First-principles data

DFT (LDA) run on AsP3 (R3, No. 146) finished: shear modulus (Hill average) = 22.00 GPa, Young's modulus (Hill average) = 57.28 GPa, elastic constant C11 = 88.91 GPa, elastic constant C12 = 35.86 GPa, elastic constant C13 = 39.39 GPa, elastic constant C33 = 48.26 GPa
SevenNet-0 (machine-learned potential) run on Zr4Ir4SiGe3 (Pm) finished: shear modulus (Hill average) = 37.19 GPa, Young's modulus (Hill average) = 104.0 GPa, highest zone-centre vibration of the computed cell = 339.1 cm⁻¹, energy of mixing from ZrIrGe and ZrIrSi in the Pnma structure = 3.798 meV/atom, Poisson's ratio (Hill average) = 0.399, longitudinal speed of sound in a polycrystal = 4.429 km/s
DFT-PBEsol run on LaInZnSe3 (P2_1/m, No. 11) finished: shear modulus (Hill average) = 16.59 GPa, Young's modulus (Hill average) = 41.06 GPa, highest zone-centre vibration of the computed cell = 216.0 cm⁻¹, Poisson's ratio (Hill average) = 0.238, longitudinal speed of sound in a polycrystal = 3.003 km/s, transverse speed of sound in a polycrystal = 1.761 km/s
PET-MAD-S 1.6 (machine-learned potential) run on Ba2H2Br3Cl (Pm, No. 6) finished: shear modulus (Hill average) = 10.77 GPa, Young's modulus (Hill average) = 28.58 GPa, highest zone-centre vibration of the computed cell = 4428 cm⁻¹, energy of mixing from BaHBr2 and BaHCl2 in the P2/m structure = 6.868 meV/atom, Poisson's ratio (Hill average) = 0.327, longitudinal speed of sound in a polycrystal = 3.200 km/s
SevenNet-0 (machine-learned potential) run on Pt5Cu3 (R-3m, No. 166) finished: shear modulus (Hill average) = 49.22 GPa, Young's modulus (Hill average) = 136.7 GPa, elastic constant C11 = 287.4 GPa, elastic constant C12 = 178.2 GPa, elastic constant C13 = 154.3 GPa, elastic constant C33 = 285.4 GPa
MACE-MPA-0 (machine-learned potential) run on Sr2TaO4 (I4/mmm) finished: shear modulus (Hill average) = 53.79 GPa, Young's modulus (Hill average) = 141.5 GPa, elastic constant C11 = 242.0 GPa, elastic constant C12 = 65.52 GPa, elastic constant C13 = 80.92 GPa, elastic constant C33 = 208.9 GPa
DFT-HSE06 run on Sr3Al2SnO9 (P-3m1) finished: shear modulus (Hill average) = 85.76 GPa, Young's modulus (Hill average) = 219.1 GPa, elastic constant C11 = 278.8 GPa, elastic constant C12 = 109.3 GPa, elastic constant C13 = 104.5 GPa, elastic constant C33 = 282.4 GPa
CHGNet 0.3.0 (machine-learned potential) run on ZnO finished: shear modulus (Hill average) = 32.31 GPa, Young's modulus (Hill average) = 89.03 GPa, elastic constant C11 = 167.2 GPa, elastic constant C12 = 107.5 GPa, elastic constant C13 = 91.77 GPa, elastic constant C33 = 177.2 GPa; vs expt.: shear modulus = 45.5 GPa (298 K, isotropic average from single-crystal elastic constants), Young's modulus = 124 GPa (298 K), C11 = 209.7 GPa (zincite, single crystal, 298 K), C12 = 121.1 GPa (single crystal, 300 K), C13 = 105.1 GPa (single crystal, 300 K), C33 = 209.5 GPa (300 K)
PET-OMAD-S (machine-learned potential) run on Zr2Ge (P-62m, No. 189) finished: shear modulus (Hill average) = 52.44 GPa, Young's modulus (Hill average) = 136.8 GPa, elastic constant C11 = 189.6 GPa, elastic constant C12 = 85.23 GPa, elastic constant C13 = 88.62 GPa, elastic constant C33 = 150.2 GPa
PET-OMat-S (machine-learned potential) run on Rb2Li2SeTe (P4mm, No. 99) finished: shear modulus (Hill average) = 12.02 GPa, Young's modulus (Hill average) = 29.79 GPa, elastic constant C11 = 36.94 GPa, elastic constant C12 = 10.17 GPa, elastic constant C13 = 12.28 GPa, elastic constant C33 = 28.70 GPa
SevenNet-l3i5 (machine-learned potential) run on Au6CuSn12 (R-3, No. 148) finished: shear modulus (Hill average) = 7.34 GPa, Young's modulus (Hill average) = 21.09 GPa, elastic constant C11 = 65.84 GPa, elastic constant C12 = 50.53 GPa, elastic constant C13 = 51.59 GPa, elastic constant C33 = 65.84 GPa
DFT-PBEsol run on MgCdHg2Te4 (R3m, No. 160) finished: shear modulus (Hill average) = 13.18 GPa, Young's modulus (Hill average) = 35.64 GPa, elastic constant C11 = 62.42 GPa, elastic constant C12 = 32.02 GPa, elastic constant C13 = 27.00 GPa, elastic constant C33 = 63.61 GPa